Computed values

We ran r2SCAN on trigonal LuCa2Na2SbF12 in P3, trigonal (no spin) and found that its volume is 12.2 Å³/atom. We ran PBEsol on cubic Pd2LuLi in Fm-3m, cubic and found that its volume is 16.8 Å³/atom. When tetragonal WNbS in P4/nmm, tetragonal is calculated with r2SCAN, the volume is 16.9 Å³/atom. We ran r2SCAN on monoclinic SrLiB3S6 in Cc, monoclinic and found that its volume is 21.1 Å³/atom. Experimentally, it has a volume of 20.75 Å³/atom (diffraction). When trigonal SrBaNa3N in P-3m1, trigonal is calculated with r2SCAN, the volume is 35.7 Å³/atom. We ran r2SCAN on orthorhombic Ti3La2BaO10 in Cmcm, orthorhombic and found that its volume is 13.3 Å³/atom. We ran optB86b-vdW on rhombohedral YBrF in R-3m, rhombohedral and found that its volume is 22.0 Å³/atom. When orthorhombic Cu2LiRbBr4 in I222, orthorhombic is calculated with r2SCAN+rVV10, the volume is 28.1 Å³/atom. When ilmenite iron titanium trioxide in R-3, rhombohedral is calculated with r2SCAN, the volume is 10.3 Å³/atom. When FeTiO3 (R-3) is measured, the volume is 10.53 Å³/atom (diffraction). We ran HSE06 on monoclinic Li3ClF6 in Cm, monoclinic and found that its volume is 11.5 Å³/atom. We ran HSE06 on rock-salt CdS in Fm-3m and found that its volume is 20.3 Å³/atom. In the lab, CdS (F-43m) shows a volume of 24.81 Å³/atom (diffraction). When hexagonal Mg3O in P6_3/mmc, hexagonal is calculated with PBE, the volume is 16.0 Å³/atom. When rhombohedral NbTaNa2O6 in R3, rhombohedral is calculated with r2SCAN+rVV10, the volume is 11.8 Å³/atom. When monoclinic Al2BeMgTe5 in Cm, monoclinic is calculated with r2SCAN, the volume is 30.6 Å³/atom. We ran r2SCAN on triclinic silver(I) perrhenate (AgReO4) in P-1, triclinic and found that its volume is 17.8 Å³/atom. When AgReO4 (I41/a) is measured, the volume is 14.18 Å³/atom (297 K, diffraction). When Ce3Nd2O9 in I-4m2 is calculated with r2SCAN, the volume is 14.9 Å³/atom. We ran PBEsol on cubic WBiO3 in Pm-3m, cubic and found that its volume is 12.7 Å³/atom. We ran r2SCAN+D4 on trigonal Cd2LiBr2Cl3 in P3m1, trigonal and found that its volume is 25.9 Å³/atom. When monoclinic TiMgRb2O4 in Cc, monoclinic is calculated with r2SCAN+rVV10, the volume is 17.1 Å³/atom. When Ca in P63/mmc is calculated with r2SCAN+rVV10, the volume is 42.7 Å³/atom. As measured, Ca (Fm-3m) has a volume of 43.93 Å³/atom (298 K, diffraction). We ran r2SCAN on alpha-calcium pentafluoroaluminate and found that its volume is 13.1 Å³/atom. Experiment gives it a volume of 13.09 Å³/atom (diffraction). When cubic Sr3Ra in Fm-3m, cubic is calculated with r2SCAN, the volume is 59.7 Å³/atom. When orthorhombic PtSiS in Pca2_1, orthorhombic is calculated with HSE06, the volume is 16.1 Å³/atom. When LiRh2Sb in F-43m is calculated with r2SCAN, the volume is 15.0 Å³/atom. We ran r2SCAN on orthorhombic Ca3P in Pnma, orthorhombic and found that its volume is 31.0 Å³/atom. When YPt2 in Fd-3m is calculated with PBEsol, the volume is 18.3 Å³/atom. When YPt2 (Fd-3m) is measured, the volume is 18.34 Å³/atom (diffraction). When trigonal AuGe2Te3 in P-3m1, trigonal is calculated with r2SCAN, the volume is 25.2 Å³/atom. We ran r2SCAN+rVV10 on tetragonal rubidium tetrabromopalladate(II) (Rb2PdBr4) in P4/mmm, tetragonal and found that its volume is 35.9 Å³/atom. When LaAlMoO6 in P312 is calculated with r2SCAN, the volume is 12.7 Å³/atom. When cubic Rh2FeTi in Fm-3m, cubic is calculated with r2SCAN, the volume is 13.9 Å³/atom. We ran r2SCAN on orthorhombic LiSbSi2O6 in Pbcn, orthorhombic and found that its volume is 12.8 Å³/atom. When FeGeSe2 in Aem2 is calculated with r2SCAN, the volume is 23.9 Å³/atom.